DFT results

When VO (P63mc) is calculated with r2SCAN, the atomic volume is 10.1 Å³ per atom. In experiments on VO (Fm-3m), the volume is 8.74 Å³/atom (diffraction).

We ran PET-OMat-S (machine-learned potential) on Nb4Co3Ni (Amm2) and found that its atomic volume is 14.4 Å³ per atom.

When As (Imma) is calculated with HSE06+D3(BJ), the atomic volume is 19.8 Å³ per atom. In the lab, As (R-3m) shows a volume of 21.52 Å³/atom (299 K, diffraction).

When Ti3MoCo2Si2Ge (Imm2) is calculated with PBEsol, the atomic volume is 13.5 Å³ per atom.

We ran SevenNet-0 (machine-learned potential) on Ir5NiCu4 (P3m1) and found that its elastic stiffness constant C44 is 50.02 GPa, its Poisson's ratio (Hill) is 0.381, its polycrystalline longitudinal sound velocity is 4.371 km s⁻¹, its shear sound speed (polycrystalline) is 1.915 km s⁻¹ and its Debye temperature from elastic constants is 271.2 K.

When SrCa2Sn4 (Immm) is calculated with PBEsol, the formation enthalpy is -0.60 eV per atom.

We ran r2SCAN on ordered Mg3Si0.5Ge1.5 (Cm) and found that its theoretical energy gap is 0.00 eV.

We ran PBEsol on Y2Co4In3 (P-3m1) and found that its formation enthalpy is -0.13 eV per atom.